Calculated properties

According to SevenNet-l3i5 (machine-learned potential), a sheet of PdTaNbTe6 has a formation energy from the elements of -0.41 eV per atom.
According to SevenNet-l3i5 (machine-learned potential), brannerite-type thorium titanate has a mean atomic volume of 13.2 Å3/atom. Experiment gives it a volume of 12.84 Å³/atom (diffraction).
According to GGA-PBE, CoFe5Rh4 (P4/m) has a formation energy from the elements of -0.06 eV per atom.
According to GGA-PBE, AuRb5Se3 (P-62m) (remark: doubtful) has a directionally averaged hole effective mass (harmonic mean) of 2.552 mₑ.
According to r2SCAN+D3(BJ), W2Nb2Se7Te (Pm) (-1.5% biaxial strain in the (001) plane) has a D(E) averaged from about 0.4 eV below to about 0.4 eV above EF of 0.424 states/eV per atom, a strain energy per atom of 6.347 meV atom⁻¹ and a mean in-plane stress (negative in compression) of -3.211 GPa.
According to GGA-PBE, BNb4O2P (P-3m1) has a calculated E_gap of 0.00 eV.
According to GGA-PBE, CdNbO7VZn (P1) (-3% biaxial strain parallel to (001)) has a first-shell Nb bond distance (max.) of 1.942 angstrom and a strain perpendicular to the (001) plane of 3.205 %.
At the rev-vdW-DF2 level, GeO2Zn (P4mm) shows a CBM effective mass of 0.87 mₑ.
According to r²SCAN, AuHg2Sc (Fm-3m) has a D(E) averaged from about 0.2 eV below to about 0.2 eV above EF of 0.390 states/eV per atom and a Fermi-surface average of vF of 7.655 10⁵ m/s.
At the GGA-PBEsol level, ordered Sn0.5Si0.5C (P3m1) (uniaxially strained by +3% along [1-100], zero transverse strain) shows a calculated min. direct gap of 1.836 eV.
According to GGA-PBEsol, GeO8SiSn2 (P2/m) (+3% biaxial strain parallel to (001)) has a mean atomic volume of 10.6 Å3/atom.
At the WC level, LiYF4 (R-3m) shows a calculated min. direct gap of 6.808 eV. When LiYF4 (scheelite, I41/a) is measured, the band gap is 10.3 eV (single crystal).
According to SevenNet-l3i5 (machine-learned potential), B2CoMn (I-4m2) has a C44 of 92.04 GPa.
According to GGA-PBEsol, PbSSeZn (R3m) has a crystal density of 5.754 g/cm³, a mean distance to the closest neighbouring atom of 2.491 angstrom, an a-axis length of 4.045 angstrom, a lattice constant c of 23.44 angstrom and a ⟨d⟩ from the Pb site to its 4 NNs of 2.867 angstrom.
According to GGA-PBE, a freestanding sheet of SnTe4V (remark: doubtful: it includes the strain energy of another functional's geometry) has a formation energy from the elements of -0.16 eV per atom.
At the HSE level, O9PbSr2Ti3 (P4/mmm) shows a calculated min. direct gap of 3.357 eV.
At the r2SCAN+rVV10 level, Cd2SeTe2Zn (P3m1) (remark: doubtful: it includes the strain energy of another functional's geometry) shows a formation energy from the elements of -0.57 eV per atom.
At the HSE level, ordered Ta1.5Nb0.5O5 (Pm) shows a calculated E_gap of 4.36 eV.
At the revTPSS level, FeCoPtNi (Pmmm) (+1.6% biaxial strain in the (010) plane, other dimensions held) shows a magnetization M of 1.43 μB per atom. Experiment gives unstrained FeCoPtNi (alloy, Fm-3m) a saturation moment per atom of 1.452 μB (50 K, isothermal magnetization).
According to LDA, Ag3Au3Sb2 (P-6m2) has a D(E) averaged from about 0.2 eV below to about 0.2 eV above EF of 0.289 states/eV per atom.
At the PBE+D3(BJ) level, Cd4S3Se (Cm) (-1.5% biaxial strain in the (001) plane) shows a calculated min. direct gap of 0.855 eV.
At the PET-OMat-S (machine-learned potential) level, SbAlPAs (Pmm2) (at 1 GPa) (remark: doubtful: it relaxed to a cell whose proportions differ from the given one's by over 8%) shows a mean atomic volume of 26.3 Å3/atom.
According to SevenNet-0 (machine-learned potential), GeO6SnZn2 (R3) has a K0 of 183 GPa.
At the GGA-PBE level, a sheet of SnGeSe4 (+1.2% biaxial strain in its plane) shows an electron affinity (EA) of 5.60 eV.
At the PBE+U level, Cu5Gd2Zn2 (R-3m) shows a maximum site-projected spin moment of 7.010 Bohr magnetons.
According to GGA-PBEsol, Cd2MnTe3 (Cm) has an a-axis length of 7.771 angstrom, a lattice constant b of 4.527 angstrom, a lattice constant c of 10.99 angstrom, a crystal density of 5.691 g/cm³, a mean distance to the closest neighbouring atom of 2.730 angstrom and an angle β between the conventional lattice vectors a and c of 90.02 deg.
At the r²SCAN level, C8PbSi7 (P3m1) shows a directionally averaged hole effective mass (harmonic mean) of 0.640 mₑ.
At the GGA-PBEsol level, ordered NiS0.5Te0.5 (R3m) (-3.6% biaxial strain parallel to (0001)) shows a D(E) averaged from about 0.2 eV below to about 0.2 eV above EF of 0.549 states/eV per atom and a Fermi-surface average of vF of 5.613 10⁵ m/s.
At the revPBE level, BaSi (Cmcm) shows a formation energy from the elements of -0.53 eV per atom. Measurements on BaSi (Cmcm) find a formation enthalpy of -100 kJ/mol (give or take 0.03, by Knudsen effusion).
According to PBE+D3, Mg4O8SiSn (F-43m) has a directionally averaged hole effective mass (harmonic mean) of 3.130 mₑ.
At the r²SCAN level, phosgenite-type Br2CO3Pb2 shows a calculated E_gap of 3.24 eV.
At the GGA-PBE level, MoSiC2 (P3m1) shows a Fermi-surface average of vF of 3.654 10⁵ m/s, a Hill-averaged shear modulus GH of 101.5 GPa, a Hill-averaged Young's modulus of 262.7 GPa, a C11 of 359.6 GPa, a C12 of 140.0 GPa and a C13 of 118.0 GPa.